crystal & symmetry & system & measured & theory & remark & result \\
\hline
CrGaNb2O8 & C2/m & - & - & PBEsol & doubtful & hole conductivity effective mass (directional harmonic mean) 4.639 m₀ \\
ordered AlP0.5As0.5 & #166 & +2.4% biaxial strain in the (0001) plane & - & PET-OMat-S (machine-learned potential) & - & mean atomic volume 17.9 Å³ per atom \\
Ag2HgSnS3Se & #8 & +2% uniaxial strain along [010], other dimensions held & - & HSE06 & - & computed bandgap 0.86 eV \\
sodium aluminum telluride NaAlTe2 & #5 & - & - & PBEsol & - & formation energy per atom -0.59 eV/atom \\
LiS (lithium persulfide) & #2 & on the lattice of LiSe & - & r2SCAN & - & computed bandgap 2.15 eV \\
Rh3Al intermetallic & #139 & on the lattice of Ag3Al & - & MS-PBEl & - & density of states N(E) averaged over approximately E_F ± 0.2 eV 1.069 states/eV per atom; mean Fermi velocity ⟨v_F⟩ 1.969 10⁵ m/s \\
Y3Ag2 intermetallic & #65 & - & - & PBEsol & - & density of states N(E) averaged over approximately E_F ± 0.2 eV 0.945 states/eV per atom; polycrystalline shear modulus in the Voigt-Reuss-Hill approximation 23.92 GPa; Hill-averaged Young's modulus 63.02 GPa; Drude ħω_p (rms average over x, y and z) 2.612 eV; direction-averaged ρλ 22.08 10⁻¹⁶ Ω m²; Poisson's ratio from the Hill-averaged bulk and shear moduli 0.317 \\
ordered Mg0.5Zn0.5Sc & #65 & - & - & HSE06 & - & computed bandgap 0.00 eV \\
SiHF3 (trifluorosilane) & #36 & at 4.5 GPa & - & SevenNet-0+D3(BJ) (machine-learned potential) & - & lowest q = 0 optical phonon frequency ν_opt (minus sign if imaginary) 40.79 1/cm \\
Ba3SSe2 & #164 & - & - & PBE0 & - & computed lowest direct band-gap energy E_dir 3.717 eV \\
NbMo intermetallic & #65 & - & - & r2SCAN & - & crystallographic density D_x 9.406 g/cm3; mean nearest-neighbor separation 2.770 Å; unit cell dimension a 3.222 Å; b 4.593 Å; lattice constant c 4.506 Å; ⟨d_NN⟩ (Nb site, 8-fold coordination) 2.787 Å \\
BaInGeH & P3m1 & - & - & PBEsol & - & lowest q = 0 optical phonon frequency ν_opt (minus sign if imaginary) 92.67 1/cm \\
SrPt2Cd3 & P6/mmm & - & - & r2SCAN & without LO-TO splitting & top zone-centre optical mode 199 1/cm \\
famatinite Cu3SbS4 & - & - & volume = 19.49 Å³/atom (diffraction) & PBEsol & - & mean atomic volume 18.9 Å³ per atom \\
copper scandium aluminum oxide Cu3ScAl2O6 & #12 & - & - & PET-OMAD-S (machine-learned potential) & - & aggregate shear-wave velocity V_S 3.834 km/s; Debye temperature from elastic constants 578.3 K \\
CsZnAs & P63/mmc & - & - & PBEsol & - & lowest q = 0 optical phonon frequency ν_opt (minus sign if imaginary) 41.83 1/cm \\
ordered Sn0.5Ge0.5C & #65 & - & - & HISS & - & computed bandgap 2.90 eV \\
barium titanium lead oxide Ba2TiPbO6 & #38 & - & - & AM05 & - & computed lowest direct band-gap energy E_dir 1.175 eV \\
ScPtCu & Cmcm & - & - & PBEsol & - & longitudinal sound velocity v_l (polycrystalline) 4.492 km/s; aggregate shear-wave velocity V_S 2.140 km/s; Debye temperature from elastic constants 284.1 K \\
TiMnAu4 intermetallic & #65 & - & - & PBEsol+DMFT & - & computed bandgap 0.00 eV \\
chalcopyrite ZnGeAs2 & I-42d & +3.6% biaxial strain in the (110) plane, other dimensions held & unstrained ZnGeAs2 (I-42d): band gap = 1.15 eV & r2SCAN+D3(BJ) & - & computed lowest direct band-gap energy E_dir 0.178 eV \\
sodium molybdenum chloride NaMoCl6 & #148 & - & - & PBEsol & - & lowest q = 0 optical phonon frequency ν_opt (minus sign if imaginary) 59.83 1/cm \\
Zn2NF (zinc nitride fluoride) & #141 & - & - & PBEsol & - & mean atomic volume 11.0 Å³ per atom \\
TiSi3C4 & Amm2 & - & - & PBEsol & - & computed bandgap 1.39 eV \\
SmAs2O4Br & #123 & - & - & HSE06 & - & magnetic moment 0.62 μB/atom \\
magnesium zinc oxide Mg5ZnO6 & #164 & +1.5% biaxial strain in the (0001) plane & - & r2SCAN & - & lattice thermal conductivity (κ_xx + κ_yy + κ_zz)/3 at 300 K 12.68 W m-1 K-1; phonon thermal conductivity perpendicular to the c-axis at 300 K 15.06 W m-1 K-1; c-axis lattice thermal conductivity at 300 K 7.931 W m-1 K-1; average κ_L at 300 K (isotopically pure) 13.25 W m-1 K-1 \\
TaTiCN & #187 & - & - & HSE06 & - & density of states N(E) averaged over approximately E_F ± 0.2 eV 0.230 states/eV per atom; spin polarization near the Fermi level -42.36 %; maximum local spin moment 0.601 μB \\
cesium silver chloride Cs5AgCl4 & #139 & +1.6% uniaxial strain along [001] & - & HSE06 & without LO-TO splitting & top zone-centre optical mode 125 1/cm \\
ScZn2SbS6 & #146 & - & - & r2SCAN & - & mean atomic volume 20.0 Å³ per atom \\
magnesium zinc cadmium telluride MgZnCd5Te7 & #8 & - & - & r2SCAN & - & mean atomic volume 34.0 Å³ per atom \\
zinc indium gallium telluride ZnInGaTe4 & #82 & - & - & HSE06 & - & unit cell dimension a 6.070 Å; lattice constant c 12.35 Å; crystallographic density D_x 5.551 g/cm3; mean nearest-neighbor separation 2.674 Å; average bond length from Te to its 3 closest atoms 2.713 Å \\
WMo2S5Te & P3m1 & - & - & LDA & - & mean atomic volume 17.9 Å³ per atom \\